Simulation summary

PET-OMat-S (machine-learned potential) predicts that MoCo2 (Fd-3m) has a longitudinal wave speed c_L in a polycrystal of 6.086 km s⁻¹, a polycrystalline transverse sound velocity of 3.557 km s⁻¹ and an elastic Debye temperature θ_D of 513.3 K. SevenNet-0 (machine-learned potential) predicts that NiGaAs (F-43m) has a longitudinal wave speed c_L in a polycrystal of 4.025 km s⁻¹, a polycrystalline transverse sound velocity of 1.015 km s⁻¹ and an elastic Debye temperature θ_D of 137.2 K. Experiment gives SrTiO3 (Pm-3m) a longitudinal speed of sound of 8.03 km/s (perovskite, isotropic aggregate value), a transverse speed of sound of 4.77 km/s (perovskite, isotropic aggregate) and a Debye temperature of 433 K (oxygen-deficient, n-type). rigid-ion Morse (force field) predicts that tausonite (strontium titanate) (started as Pm-3m) has a longitudinal wave speed c_L in a polycrystal of 7.676 km s⁻¹, a polycrystalline transverse sound velocity of 4.368 km s⁻¹ and an elastic Debye temperature θ_D of 630.2 K. PET-OMat-S (machine-learned potential) predicts that Ba2ZnTeO6 (Fm-3m) has a longitudinal wave speed c_L in a polycrystal of 5.181 km s⁻¹, a polycrystalline transverse sound velocity of 2.714 km s⁻¹ and an elastic Debye temperature θ_D of 374.0 K. As measured, Co (Fm-3m) has a Debye temperature of 410 K (cubic). As measured, Co (P63/mmc) has a transverse speed of sound of 3000 m/s. As measured, Co (fcc + hcp) has a longitudinal speed of sound of 5.749 km/s (polycrystal, cast, mixed 33% fcc and 67% hcp). CHGNet 0.3.0 (machine-learned potential) predicts that Co (Fm-3m) has a longitudinal wave speed c_L in a polycrystal of 4.473 km s⁻¹, a polycrystalline transverse sound velocity of 2.244 km s⁻¹ and an elastic Debye temperature θ_D of 339.4 K. As measured, InN (P63mc) has a Debye temperature of 660 K (calorimetric, fit over narrow temperature range, heat capacity Debye fit). AM05 predicts that rock-salt InN (Fm-3m) has a longitudinal wave speed c_L in a polycrystal of 6.048 km s⁻¹, a polycrystalline transverse sound velocity of 3.468 km s⁻¹ and an elastic Debye temperature θ_D of 492.9 K. As measured, FePt (L1_0, P4/mmm) has a Debye temperature of 340 K (correlated Debye model). EAM (force field) gives FePt (Pm-3m) (remark: not the ground state) a longitudinal wave speed c_L in a polycrystal of 4.446 km s⁻¹, a polycrystalline transverse sound velocity of 1.984 km s⁻¹ and an elastic Debye temperature θ_D of 288.6 K. MACE-MPA-0 (machine-learned potential) predicts that LiCaBi (F-43m) has a longitudinal wave speed c_L in a polycrystal of 3.246 km s⁻¹, a polycrystalline transverse sound velocity of 1.727 km s⁻¹ and an elastic Debye temperature θ_D of 182.9 K. PET-OMat-S (machine-learned potential) predicts that ScPtSb (F-43m) (on the lattice of ScNiSb) has a longitudinal wave speed c_L in a polycrystal of 5.371 km s⁻¹, a polycrystalline transverse sound velocity of 2.595 km s⁻¹ and an elastic Debye temperature θ_D of 325.7 K. MACE-MPA-0 (machine-learned potential) gives In2PAs (F-43m) a longitudinal wave speed c_L in a polycrystal of 4.320 km s⁻¹, a polycrystalline transverse sound velocity of 2.205 km s⁻¹ and an elastic Debye temperature θ_D of 242.0 K. Experimentally, HgS (cinnabar, P3121) has a longitudinal speed of sound of 2.4 km/s and a transverse speed of sound of 1.27 km/s. Experimentally, HgS (phase not stated) has a Debye temperature of 152 K (calorimetric, extrapolated to 0 K). LDA gives beta-mercury sulfide a longitudinal wave speed c_L in a polycrystal of 3.349 km s⁻¹, a polycrystalline transverse sound velocity of 1.411 km s⁻¹ and an elastic Debye temperature θ_D of 163.1 K. In experiments on unstrained PbSe (Fm-3m), the longitudinal speed of sound is 3200 m/s (300 K, ultrasonic pulse-echo). In experiments on unstrained PbSe (NaCl type, Fm-3m), the transverse speed of sound is 1760 m/s, or 1.76 km/s. In experiments on unstrained PbSe (cubic, Fm-3m), the Debye temperature is 138 K (single crystal). RPBE gives lead selenide (Fm-3m) (on the lattice of PbS) a longitudinal wave speed c_L in a polycrystal of 3.537 km s⁻¹, a polycrystalline transverse sound velocity of 1.916 km s⁻¹ and an elastic Debye temperature θ_D of 209.7 K. PBEsol predicts that Cu2ScGaO4 (P-3m1) (remark: doubtful) has a longitudinal wave speed c_L in a polycrystal of 6.399 km s⁻¹. In experiments on unstrained CoAl (Pm-3m), the Debye temperature is 630 K (calorimetric, adiabatic low-temperature calorimetry). MACE-MPA-0 (machine-learned potential) predicts that cobalt aluminide (Pm-3m) (on the lattice of IrAl) has a longitudinal wave speed c_L in a polycrystal of 5.474 km s⁻¹, a polycrystalline transverse sound velocity of 3.505 km s⁻¹ and an elastic Debye temperature θ_D of 479.9 K. optB88-vdW predicts that SiSn (F-43m) has a longitudinal wave speed c_L in a polycrystal of 4.859 km s⁻¹, a polycrystalline transverse sound velocity of 2.949 km s⁻¹ and an elastic Debye temperature θ_D of 318.3 K. SevenNet-l3i5 (machine-learned potential) gives CoFe (Pm-3m) a longitudinal wave speed c_L in a polycrystal of 3.728 km s⁻¹, a polycrystalline transverse sound velocity of 2.081 km s⁻¹ and an elastic Debye temperature θ_D of 305.8 K. MACE-MPA-0 (machine-learned potential) gives ZnCuIn4O8 (F-43m) a longitudinal wave speed c_L in a polycrystal of 5.430 km s⁻¹, a polycrystalline transverse sound velocity of 2.799 km s⁻¹ and an elastic Debye temperature θ_D of 394.7 K. PBEsol predicts that Sn3Ge3N8 (Imm2) has a longitudinal wave speed c_L in a polycrystal of 7.070 km s⁻¹, a polycrystalline transverse sound velocity of 4.069 km s⁻¹ and an elastic Debye temperature θ_D of 594.1 K. MACE-MPA-0 (machine-learned potential) predicts that hafnium silicate (F-43m) has a longitudinal wave speed c_L in a polycrystal of 6.467 km s⁻¹, a polycrystalline transverse sound velocity of 2.527 km s⁻¹ and an elastic Debye temperature θ_D of 298.2 K. Experiment gives ZrV2 (Fd-3m) a Debye temperature of 219 K (Laves phase, calorimetric). SevenNet-0 (machine-learned potential) predicts that C15 ZrV2 has a longitudinal wave speed c_L in a polycrystal of 4.683 km s⁻¹, a polycrystalline transverse sound velocity of 0.599 km s⁻¹ and an elastic Debye temperature θ_D of 79.98 K. PET-OMat-S (machine-learned potential) predicts that Ca6BiSbN2 (Fm-3m) has a longitudinal wave speed c_L in a polycrystal of 5.281 km s⁻¹, a polycrystalline transverse sound velocity of 3.357 km s⁻¹ and an elastic Debye temperature θ_D of 383.8 K. SevenNet-0 (machine-learned potential) gives CdIn2 (Fm-3m) a longitudinal wave speed c_L in a polycrystal of 2.629 km s⁻¹, a polycrystalline transverse sound velocity of 0.892 km s⁻¹ and an elastic Debye temperature θ_D of 98.93 K. PET-OMat-S (machine-learned potential) predicts that Sc3BBi (Pm-3m) has a longitudinal wave speed c_L in a polycrystal of 5.306 km s⁻¹, a polycrystalline transverse sound velocity of 3.305 km s⁻¹ and an elastic Debye temperature θ_D of 395.2 K. PET-OMat-S (machine-learned potential) predicts that AlLa (Pm-3m) has a longitudinal wave speed c_L in a polycrystal of 4.228 km s⁻¹, a polycrystalline transverse sound velocity of 2.446 km s⁻¹ and an elastic Debye temperature θ_D of 267.9 K. SevenNet-0 (machine-learned potential) predicts that Pd3Fe (Pm-3m) (on the lattice of Co3Fe) has a longitudinal wave speed c_L in a polycrystal of 6.152 km s⁻¹, a polycrystalline transverse sound velocity of 3.293 km s⁻¹ and an elastic Debye temperature θ_D of 489.4 K. Experimentally, Al (Fm-3m) has a longitudinal speed of sound of 6.42 km/s (298 K), a transverse speed of sound of 3111 m/s, or 3.111 km/s (293 K) and a Debye temperature of 385 K (calorimetric, fit at T near theta/2). PET-OMat-S (machine-learned potential) predicts that fcc aluminum has a longitudinal wave speed c_L in a polycrystal of 6.408 km s⁻¹, a polycrystalline transverse sound velocity of 3.140 km s⁻¹ and an elastic Debye temperature θ_D of 413.1 K. revPBE gives Al3AsSb2 (Imm2) a longitudinal wave speed c_L in a polycrystal of 4.965 km s⁻¹, a polycrystalline transverse sound velocity of 2.891 km s⁻¹ and an elastic Debye temperature θ_D of 312.9 K. MACE-MPA-0+D3(BJ) (machine-learned potential) predicts that SrMgFeH6 (F-43m) has a longitudinal wave speed c_L in a polycrystal of 5.376 km s⁻¹, a polycrystalline transverse sound velocity of 2.796 km s⁻¹ and an elastic Debye temperature θ_D of 449.3 K. PET-MAD-S 1.6 (machine-learned potential) gives Mg3GaP (Pm-3m) a longitudinal wave speed c_L in a polycrystal of 5.333 km s⁻¹, a polycrystalline transverse sound velocity of 2.821 km s⁻¹ and an elastic Debye temperature θ_D of 331.6 K. PET-OMat-S (machine-learned potential) gives Ni4TiAl3 (Im-3m) a longitudinal wave speed c_L in a polycrystal of 6.265 km s⁻¹, a polycrystalline transverse sound velocity of 3.192 km s⁻¹ and an elastic Debye temperature θ_D of 459.5 K. Experimentally, NbN (Fm-3m) has a Debye temperature of 363 K (calorimetric, heat capacity). Experimentally, NbN (hexagonal epsilon-NbN, P63/mmc) has a longitudinal speed of sound of 8.77 km/s (ceramic, 300 K, ultrasonic interferometry) and a transverse speed of sound of 4.91 km/s (ceramic, 300 K, ultrasonic interferometry). PET-OMat-S (machine-learned potential) predicts that niobium nitride (Fm-3m) has a longitudinal wave speed c_L in a polycrystal of 6.708 km s⁻¹, a polycrystalline transverse sound velocity of 2.938 km s⁻¹ and an elastic Debye temperature θ_D of 443.4 K. MACE-MPA-0 (machine-learned potential) gives Li2LaAl (Fm-3m) a longitudinal wave speed c_L in a polycrystal of 5.145 km s⁻¹, a polycrystalline transverse sound velocity of 3.028 km s⁻¹ and an elastic Debye temperature θ_D of 362.0 K.